Q: What does DFT-HSE06 give for a sheet of WMoTeS3?
A: The calculated bandgap energy is 1.9 eV.

Experimentally, NbS2 (phase not stated) has a band gap of 0 eV (a metal, no gap).
Q: What does LDA (VWN) give for 1T-NbS2?
A: The calculated bandgap energy is 0.0 eV.

Experimentally, bulk GaP0.4As0.6 (alloy, F-43m) has a band gap of 1.91 eV (300 K).
Task: estimate the DFT-PBE result for the rhombohedral ordered GaP0.4As0.6(11-20) surface (R3m, No. 160) (d_slab = 6.0 Å).
Answer: calculated bandgap energy 0.4 eV

When BN (P-6m2) is measured, the optical gap is 5.83 eV (film, 1 layer, UV-vis absorption).
Q: What does HSE06@PBE give for a 2D sheet of hexagonal BN (P-6m2, No. 187) (layer count 1)?
A: The calculated bandgap energy is 5.6 eV.

Q: What does DFT-PBE give for the orthorhombic AgCuAs2S2(100) surface (Pmn21, No. 31) (d_slab = 3.9 Å)?
A: The calculated bandgap energy is 0.4 eV.

Task: estimate the r²SCAN+rVV10 result for the η-TiNi3(0001) surface (P63/mmc, No. 194) (d_slab = 14.6 Å).
Answer: calculated bandgap energy 0.0 eV

As measured, bulk Sb2S3 (orthorhombic) has a band gap of 1.7 eV (0 K, approximate).
Task: estimate the r²SCAN+D4 result for a 2D sheet of trigonal Sb2S3 (P-3m1, No. 164) (layer count 1).
Answer: calculated bandgap energy 1.0 eV

Q: What does DFT-PBEsol give for the tetragonal intermetallic MnFeCo(100) surface (I4mm, No. 107) (d_slab = 7.0 Å)?
A: The calculated bandgap energy is 0.0 eV.